DFT results

GGA-PBEsol run on tetragonal AuPdCuSn intermetallic (#119) finished: atomic volume = 15.9 Å³/atom
r²SCAN run on trigonal WSi5C6 (#156) finished: theoretical density = 5.095 g/cc, mean NN distance = 1.897 Å, unit-cell edge length a = 3.088 Å, unit-cell edge length c = 15.64 Å, average distance from the W site to its 4 nearest neighbors = 2.043 Å
SevenNet-0 (machine-learned potential) run on hexagonal SrCu3Ag2 intermetallic (#191) finished: elastic modulus C44 = 24.93 GPa, Hill-averaged Poisson ratio = 0.340, polycrystalline longitudinal sound velocity = 3.803 km s⁻¹, polycrystalline shear wave velocity = 1.873 km s⁻¹, θD from the mean sound velocity = 235.7 K
HSE run on monoclinic strontium selenide (SrSe3) (#7) finished: atomic volume = 29.2 Å³/atom
GGA-PBEsol run on NiSi2 (Fm-3m), +3% uniaxial strain along [110] finished: atomic volume = 13.2 Å³/atom; vs measured: unstrained NiSi2 (Fm-3m): volume 13.17 Å³/atom (diffraction)
HSE run on tetragonal lanthanum yttrium vanadium oxide (LaYV2O8) (#119) finished: polycrystalline shear wave velocity = 3.141 km s⁻¹, θD from the mean sound velocity = 433.8 K
HSE run on Heusler MnRh2Sn (#225) finished: net magnetic moment μ = 1.28 Bohr magnetons per atom; vs measured: saturation moment per atom 0.775 μB (L21, spontaneous magnetisation at 4.2 or 5 K)
DFT-LDA run on cubic gold (#229) finished: calculated energy gap = 0.00 eV; vs measured: Au (Fm-3m): band gap 0 eV (a metal, no gap)